First-principles data

Calculations on güggenite (MgCu2O3) (-3% biaxial strain in the (001) plane) with PBEsol yield a volume of 9.7 Å³ per atom. When unstrained MgCu2O3 (Pmmn) is measured, the volume is 9.94 Å³/atom (diffraction). Calculations on diamond-cubic Ge in Fd-3m with rSCAN yield a volume of 23.0 Å³ per atom. Measurements on it find a volume of 22.64 Å³/atom (298 K, diffraction). Calculations on K2Ta4Cr2O13 in #12 with PBE+U yield a net moment of 0.38 μB per atom. With RPBE, we obtain for Cs2LiBiBr6 in #225 (+1% uniaxial strain along [111]) (remark: doubtful) a mean electron mass of 0.51 electron masses.